DFT results

Within B3PW91, CdGaSbTe (space group R3m) (+0.75% biaxial strain in the (0001) plane) is found to have a calculated bandgap energy of 0.78 eV.
ordered RbAuSe1.5S0.5 (space group Amm2, #38) was studied in hybrid DFT (HSE06), where its calculated bandgap energy equals 1.87 eV.
Within DFT (r2SCAN), CdSTe5Zn5 (space group Cm, #8) is found to have a calculated bandgap energy of 1.27 eV.
Within PBEsol+D3, AlAuS2 (space group C2/c, #15) (-0.75% (001) biaxial strain) is found to have a calculated bandgap energy of 0.54 eV.
ordered Hf1.5Zr0.5Rh (space group P4/mmm, #123) was studied in DFT (r2SCAN), where its calculated bandgap energy equals 0.00 eV.
Within r2SCAN+SOC, As3SSc4 (space group Cmmm, #65) (+2% (001) biaxial strain) is found to have a calculated bandgap energy of 0.00 eV.
Within HISS, strontium stannate (space group Cmcm, #63) (uniaxial strain ∥ [100]: -0.8%) is found to have a calculated bandgap energy of 5.20 eV. Experiment gives unstrained SrSnO3 (Pnma) a band gap of 4.1 eV.
Within hybrid DFT (HSE06), AlBeN2PSi (space group Cc, #9) is found to have a calculated bandgap energy of 2.23 eV.